Calculated properties

compound & space group & case & method & atomic volume [Å^3/atom] & measured \\
\hline
face-centered cubic wolfram & - & - & EAM (force field) & 18 & W (Im-3m): volume = 15.85 Å³/atom (298 K, diffraction) \\
Ga$_{6}$P$_{4}$SbAs & No. 6 & -1.2% (001) biaxial strain & MACE-MPA-0 (machine-learned potential) & 22 & - \\
SrAl$_{2}$TiO$_{6}$ & No. 121 & - & DFT (PBEsol) & 10 & - \\
W$_{4}$N$_{3}$ & No. 139 & 2 GPa & DFT (PBE) & 11 & - \\
Ga$_{2}$AlN$_{3}$ & No. 9 & - & MACE-MPA-0 (machine-learned potential) & 11 & - \\
Ti$_{2}$NbN$_{3}$ & No. 12 & C2/m ordering, 50% unlike pairs & DFT (PBE) & 10 & - \\
Hf3Ti4N7 & R-3m & +0.8% biaxial strain in the (0001) plane & DFT (PBE) & 11 & - \\
Ag3Cu3Sn2 & Pmm2 & -1.5% biaxial strain in the (001) plane & MACE-MPA-0 (machine-learned potential) & 17 & - \\
NiSnSb$_{2}$ & No. 160 & - & DFT-LDA & 27 & - \\
Sc$_{2}$In$_{3}$AlN$_{6}$ & No. 69 & - & DFT (PBE) & 12 & - \\
Ge$_{4}$Si$_{3}$ & No. 160 & -2.4% (0001) biaxial strain & DFT (PBE) & 22 & - \\
HfWN$_{2}$ & No. 123 & - & DFT (PBE) & 11 & - \\